Calculated properties

Compound & Symmetry & Case & Functional & Result & expt. \\
\hline
La2Ni2AsP & P-6m2 & - & DFT (r2SCAN) & crystal density 6.99 g/cm³; energy relative to competing phases 30 meV/atom; cohesive energy Ec 5.12 eV/atom; DOS(EF) 0.34 per eV per atom & - \\
WO2Cl2·H2O & Pmn21 & - & r²SCAN+rVV10 & cell volume per atom 15 Å3/atom & - \\
MgZn5O6 & Cmmm & - & DFT (r2SCAN) & formation enthalpy -1.8 eV/atom & - \\
marcasite-type FeP2 & Pnnm & temperature: 600 & a constant relaxation time in r²SCAN with spin-orbit coupling & Seebeck coefficient S at 600 K and zero doping -232 μV K⁻¹ & - \\
NaAsF6 & P1 & - & DFT (r2SCAN) & calculated electronic band gap 6.4 eV & - \\
PaHfTc2 & Fm-3m & - & PET-OMat & isochore slope dP/dT at 300 K computed with a machine-learned force field 2.89 MPa/K & - \\
K3NaBe2F8 & P-3m1 & - & r²SCAN+rVV10 & formation enthalpy -3.3 eV/atom & - \\
Sm2LuV3O12 & I41/a & - & DFT (r2SCAN) & cell volume per atom 12 Å3/atom & - \\
Ba2PI & R-3m & - & DFT (r2SCAN) & crystal density 4.40 g/cm³; energy relative to competing phases -89 meV/atom; cohesive energy Ec 3.89 eV/atom & density = 4.48 g/cm³ (anti-α-NaFeO2 type) \\
Ti3O5F & P4/mmm & - & r²SCAN+rVV10 & calculated electronic band gap 0.0 eV & - \\
YAl2AsSe6 & P1 & - & r²SCAN+rVV10 & formation enthalpy -1.0 eV/atom & - \\
Rb3UTaO7 & Cmcm & - & hybrid DFT (HSE06) & calculated electronic band gap 3.7 eV & - \\
Ca13Mg8Te7O42 & R3 & - & DFT (r2SCAN) & formation enthalpy -2.5 eV/atom & - \\
KBa2Nb3O10 & Cmcm & - & DFT (r2SCAN) & crystal density 5.15 g/cm³; energy relative to competing phases 13 meV/atom; cohesive energy Ec 6.33 eV/atom & - \\
TaNbTe2I2 & C2/m & - & r²SCAN+rVV10 & net magnetization 0.0 Bohr magnetons per atom & - \\
β-NbH & - & - & DFT (r2SCAN) & current spin polarization (I_maj − I_min)/(I_maj + I_min) 0.0 %; smallest principal plasma frequency 5.38 eV; maximum plasma frequency over all directions 5.93 eV; ρ × λ 11.6 10⁻¹⁶ Ω m²; ρλ figure of merit along the optimum axis 10.7 10⁻¹⁶ Ω m²; product of bulk resistivity and mean free path along the least favourable axis 12.7 10⁻¹⁶ Ω m² & - \\
BaZnBi2 & I4/mmm & - & r²SCAN+rVV10, from the optical spectrum & plasma frequency of the conduction electrons 3.69 eV & - \\
PtCd3 & I4/mmm & - & isotropic Eliashberg theory in PBEsol & isotropic Migdal–Eliashberg critical temperature 0.0 K & - \\
NpIr2Si2 & P4/nmm & - & DFT (LDA) & inverse absorption coefficient α⁻¹ at 30.4 nm from time-dependent density functional theory 16.6 nm; inverse absorption coefficient α⁻¹ at 58.4 nm from time-dependent density functional theory 9.5 nm; 30.4 nm reflectivity calculated with time-dependent DFT 1.47 %; 58.4 nm reflectivity calculated with time-dependent DFT 13.0 % & - \\
CaBrCl & P4/nmm & - & hybrid DFT (HSE06) & calculated minimum vertical gap between the valence and conduction bands 5.54 eV & - \\
Nb2In7C & R-3m & - & DFT (r2SCAN) & solar absorptivity of a planar surface 19 %; Q_LSP (−ε′/ε″) at 633 nm 1.04; reflectance (633 nm) 80 %; visible light transmittance of a film 10 nm thick 13 %; difference in %R between polarizations (λ = 633 nm) 13 points; mean imaginary relative permittivity ε″ due to interband transitions in the 800–2500 nm range 102.3 & - \\
RbCu2VS4 & Ama2 & - & DFT (r2SCAN) & cell volume per atom 23 Å3/atom & volume = 22.71 Å³/atom (293 K, diffraction) \\
KNa(N3)2 & P4/mcc & - & DFT (r2SCAN) & εs 7 & - \\
half-Heusler TiPdGe & - & - & r²SCAN+rVV10 & formation enthalpy -0.7 eV/atom & - \\